[LDA] CsAgCl2 [P4/nmm]: mean atomic volume = 28.2 Å³ per atom [measured: CsAgCl2 (Cmcm): volume 29.84 Å³/atom (diffraction)]
[PET-MAD-S 1.6 (machine-learned potential)] Bi3Sr4Li4Sb [I4mm, no. 107]: mean atomic volume = 28.9 Å³ per atom
[PET-MAD-S 1.6 (machine-learned potential)] In3PdRh2Y3 [P-62m, no. 189]: mean atomic volume = 21.2 Å³ per atom
[SevenNet-l3i5 (machine-learned potential)] GaCr4 [I4/m, no. 87]: mean atomic volume = 12.3 Å³ per atom
[rVV10] CoTeBr [Pmmn, no. 59]: mean atomic volume = 23.9 Å³ per atom
[SevenNet-l3i5 (machine-learned potential)] ruthenium monoboride [P6_3/mmc, no. 194]: mean atomic volume = 10.5 Å³ per atom
[r2SCAN] Ni3Rh4Pt [Pmm2, no. 25]: mean atomic volume = 13.0 Å³ per atom
[r2SCAN] Pd2Au8InSn [P-1]: mean atomic volume = 17.7 Å³ per atom